First-principles data

compound	space group	system	method	remark	result	expt.
wurtzite indium(III) arsenide	No. 186	-	GFN1-xTB (tight binding)	-	shear modulus (Hill average) 14.65 GPa; Young's modulus (Hill average) 40.25 GPa; elastic constant C11 73.57 GPa; elastic constant C12 44.43 GPa; elastic constant C13 37.84 GPa; elastic constant C33 90.77 GPa	InAs (F-43m): Young's modulus = 74 GPa; InAs (zincblende, F-43m): shear modulus = 31.4 GPa (isotropic polycrystal average)
Al2PAs	P-4m2	-	DFT-LDA	-	shear modulus (Hill average) 46.02 GPa; Young's modulus (Hill average) 116.2 GPa; elastic constant C11 151.9 GPa; elastic constant C12 32.11 GPa; elastic constant C13 60.36 GPa	-
face-centered cubic elemental silver	-	-	GFN1-xTB (tight binding)	-	shear modulus (Hill average) 23.69 GPa; Young's modulus (Hill average) 66.44 GPa; elastic constant C11 133.2 GPa; elastic constant C12 103.4 GPa; elastic constant C44 32.29 GPa; Poisson's ratio (Hill average) 0.402	shear modulus = 30.3 GPa (293 K, isotropic aggregate), Young's modulus = 75.8 GPa (fcc), C11 = 124 GPa (fcc, 298 K), C12 = 93.4 GPa (single crystal, 293 K), C44 = 46.1 GPa (single crystal), Poisson's ratio = 0.367 (293 K, isotropic aggregate)
ferroelectric LN	-	-	DFT-LDA	-	shear modulus (Hill average) 76.57 GPa; Young's modulus (Hill average) 191.3 GPa; elastic constant C11 220.1 GPa; elastic constant C12 65.27 GPa; elastic constant C13 81.86 GPa	shear modulus = 66.2 GPa (trigonal, single crystal, 293 K, Hill average of single-crystal constants, adiabatic, resonance), Young's modulus = 170 GPa, C11 = 201.25 GPa (single crystal, constant electric field, Brillouin scattering), C12 = 53 GPa (trigonal, single crystal, 298 K), C13 = 75 GPa (trigonal, single crystal, 293 K, ultrasonic)
VAl$_{3}$O$_{6}$	No. 146	-	PET-OMat-S (machine-learned potential)	-	shear modulus (Hill average) 113.6 GPa; Young's modulus (Hill average) 290.4 GPa; elastic constant C11 396.3 GPa; elastic constant C12 165.3 GPa; elastic constant C13 119.0 GPa; elastic constant C33 367.1 GPa	-
CoAgAl$_{2}$	No. 123	-	MACE-MPA-0 (machine-learned potential)	-	shear modulus (Hill average) 52.48 GPa; Young's modulus (Hill average) 140.0 GPa; elastic constant C11 216.8 GPa; elastic constant C12 96.42 GPa; elastic constant C13 122.7 GPa; elastic constant C33 155.1 GPa	-
Cd$_{2}$MgTe$_{3}$	No. 119	-	PET-OMat-S (machine-learned potential)	-	shear modulus (Hill average) 12.58 GPa; Young's modulus (Hill average) 33.67 GPa; elastic constant C11 55.58 GPa; elastic constant C12 19.79 GPa; elastic constant C13 29.48 GPa; elastic constant C33 43.77 GPa	-
Mn$_{2}$RhCoGe$_{2}$	No. 187	-	PET-OMat-S (machine-learned potential)	-	shear modulus (Hill average) 42.10 GPa; Young's modulus (Hill average) 114.4 GPa; elastic constant C11 249.6 GPa; elastic constant C12 157.7 GPa; elastic constant C13 73.11 GPa; elastic constant C33 168.6 GPa	-
HfZrO4	I41/a	-	SevenNet-l3i5+D3(BJ) (machine-learned potential)	-	shear modulus (Hill average) 57.68 GPa; Young's modulus (Hill average) 156.1 GPa; energy relative to the Pmmn structure -1.61 meV/atom; Poisson's ratio (Hill average) 0.353	-
GaAl$_{3}$O$_{6}$	No. 148	-	DFT (PBEsol)	-	shear modulus (Hill average) 111.2 GPa; Young's modulus (Hill average) 278.5 GPa; elastic constant C11 425.8 GPa; elastic constant C12 120.8 GPa; elastic constant C13 77.93 GPa	-
copper(II) oxide (CuO)	No. 186	-	PET-OMat-S (machine-learned potential)	-	shear modulus (Hill average) 19.86 GPa; Young's modulus (Hill average) 56.80 GPa; elastic constant C11 152.2 GPa; elastic constant C12 119.7 GPa; elastic constant C13 116.0 GPa; elastic constant C33 237.8 GPa	CuO (C2/c): shear modulus = 47 GPa (polycrystal, measured elastic data extrapolated to full density), Young's modulus = 125 GPa (polycrystal, measured elastic data extrapolated to full density)
GaAlP2	P3m1	on the lattice of GaAlAs2	DFT-LDA	-	shear modulus (Hill average) 47.01 GPa; Young's modulus (Hill average) 108.6 GPa; elastic constant C11 120.5 GPa; elastic constant C12 23.56 GPa; elastic constant C13 12.11 GPa	-
TaNbMo$_{2}$	No. 10	-	PET-MAD-S 1.6 (machine-learned potential)	-	shear modulus (Hill average) 64.60 GPa; Young's modulus (Hill average) 170.1 GPa; Poisson's ratio (Hill average) 0.316; longitudinal speed of sound in a polycrystal 4.567 km/s; transverse speed of sound in a polycrystal 2.367 km/s; elastic Debye temperature 308.2 K	-
Ru$_{2}$PS$_{2}$Br	No. 4	-	PET-MAD-S 1.6 (machine-learned potential)	-	shear modulus (Hill average) 101.0 GPa; Young's modulus (Hill average) 246.3 GPa	-
tin carbide (SnC)	No. 166	-	PET-OMat-S (machine-learned potential)	-	shear modulus (Hill average) 60.19 GPa; Young's modulus (Hill average) 149.7 GPa; elastic constant C11 206.4 GPa; elastic constant C12 56.00 GPa; elastic constant C13 28.17 GPa; elastic constant C33 238.2 GPa	-
PbSi$_{5}$N$_{8}$	No. 6	-	PET-OMAD-S+D3(BJ) (machine-learned potential)	-	shear modulus (Hill average) 86.79 GPa; Young's modulus (Hill average) 220.7 GPa; Poisson's ratio (Hill average) 0.272; longitudinal speed of sound in a polycrystal 7.530 km/s; transverse speed of sound in a polycrystal 4.216 km/s; elastic Debye temperature 625.1 K	-
CdHgSe2	P-4m2	-	PET-OMat-S (machine-learned potential)	-	shear modulus (Hill average) 14.48 GPa; Young's modulus (Hill average) 39.01 GPa; elastic constant C11 66.68 GPa; elastic constant C12 23.84 GPa; elastic constant C13 37.10 GPa; elastic constant C33 53.19 GPa	-
AgI	Fm-3m	-	DFT (PBEsol)	-	shear modulus (Hill average) 14.01 GPa; Young's modulus (Hill average) 38.24 GPa; elastic constant C11 74.11 GPa; elastic constant C12 33.54 GPa; elastic constant C44 10.90 GPa	AgI (β, P63mc): shear modulus = 4.4 GPa, Young's modulus = 12 GPa
Fe2PtNi2	Cm	-	MACE-MPA-0 (machine-learned potential)	-	shear modulus (Hill average) 67.67 GPa; Young's modulus (Hill average) 181.1 GPa; Poisson's ratio (Hill average) 0.338; longitudinal speed of sound in a polycrystal 4.959 km/s; transverse speed of sound in a polycrystal 2.452 km/s; elastic Debye temperature 353.0 K	-
RbMgScN$_{2}$	No. 115	-	MACE-MPA-0 (machine-learned potential)	-	shear modulus (Hill average) 17.54 GPa; Young's modulus (Hill average) 46.82 GPa; elastic constant C11 114.5 GPa; elastic constant C12 70.19 GPa; elastic constant C13 8.53 GPa; elastic constant C33 65.51 GPa	-
NbTiN$_{2}$	No. 123	-	SevenNet-0 (machine-learned potential)	-	shear modulus (Hill average) 96.38 GPa; Young's modulus (Hill average) 260.6 GPa; elastic constant C11 430.0 GPa; elastic constant C12 329.6 GPa; elastic constant C13 129.6 GPa; elastic constant C33 604.1 GPa	-
Sn$_{3}$As$_{4}$	No. 215	-	PET-OMat-S (machine-learned potential)	-	shear modulus (Hill average) 20.34 GPa; Young's modulus (Hill average) 50.13 GPa; elastic constant C11 60.17 GPa; elastic constant C12 16.77 GPa; elastic constant C44 19.48 GPa; Poisson's ratio (Hill average) 0.233	-
Ta3VO8	Cmmm	-	PET-OMat-S (machine-learned potential)	-	shear modulus (Hill average) 82.26 GPa; Young's modulus (Hill average) 214.5 GPa; Poisson's ratio (Hill average) 0.304; longitudinal speed of sound in a polycrystal 5.917 km/s; transverse speed of sound in a polycrystal 3.142 km/s; elastic Debye temperature 456.8 K	-
ZrMoPd$_{6}$	No. 25	-	SevenNet-l3i5 (machine-learned potential)	-	shear modulus (Hill average) 42.60 GPa; Young's modulus (Hill average) 118.3 GPa	-
zinc-blende SiSn	-	-	GFN1-xTB (tight binding)	-	shear modulus (Hill average) 24.30 GPa; Young's modulus (Hill average) 64.69 GPa; energy relative to the R-3m structure 130.9 meV/atom; Poisson's ratio (Hill average) 0.331; Vickers hardness (empirical estimate) 3.670 GPa; longitudinal speed of sound in a polycrystal 4.654 km/s	-
Nb2TiTaO8	Cm	-	PET-OMat-S (machine-learned potential)	-	shear modulus (Hill average) 51.87 GPa; Young's modulus (Hill average) 140.5 GPa; Poisson's ratio (Hill average) 0.355; longitudinal speed of sound in a polycrystal 6.467 km/s; transverse speed of sound in a polycrystal 3.068 km/s; elastic Debye temperature 430.2 K	-
TiRuNi$_{2}$Si$_{8}$	No. 65	-	PET-OMat-S (machine-learned potential)	-	shear modulus (Hill average) 68.17 GPa; Young's modulus (Hill average) 176.1 GPa	-
Ta$_{5}$Hf$_{3}$C$_{8}$	No. 166	-	MACE-MPA-0 (machine-learned potential)	-	shear modulus (Hill average) 228.3 GPa; Young's modulus (Hill average) 562.4 GPa; elastic constant C11 638.0 GPa; elastic constant C12 188.7 GPa; elastic constant C13 212.9 GPa; elastic constant C33 639.4 GPa	-
InScN$_{2}$	No. 156	lattice parameters set to InAlN$_{2}$ values	DFT (PBEsol)	-	shear modulus (Hill average) 28.33 GPa; Young's modulus (Hill average) 81.87 GPa; elastic constant C11 307.2 GPa; elastic constant C12 234.3 GPa; elastic constant C13 214.0 GPa	-
Pd$_{3}$In$_{2}$CuSn$_{2}$	No. 25	-	MACE-MPA-0 (machine-learned potential)	doubtful: it relaxed to a cell whose proportions differ from the given one's by over 8%	shear modulus (Hill average) 11.78 GPa; Young's modulus (Hill average) 32.96 GPa; Poisson's ratio (Hill average) 0.399; longitudinal speed of sound in a polycrystal 2.808 km/s; transverse speed of sound in a polycrystal 1.152 km/s; elastic Debye temperature 143.3 K	-
calcium digermanide (CaGe$_{2}$)	No. 164	-	DFT (PBEsol)	-	shear modulus (Hill average) 28.78 GPa; Young's modulus (Hill average) 73.31 GPa; energy relative to the R-3m structure 11.72 meV/atom; Poisson's ratio (Hill average) 0.274; longitudinal speed of sound in a polycrystal 4.498 km/s; transverse speed of sound in a polycrystal 2.511 km/s	-
GeSi$_{7}$	No. 38	-	DFT (PBEsol)	-	shear modulus (Hill average) 60.56 GPa; Young's modulus (Hill average) 148.6 GPa; Poisson's ratio (Hill average) 0.227; Vickers hardness (empirical estimate) 9.145 GPa; longitudinal speed of sound in a polycrystal 7.902 km/s	-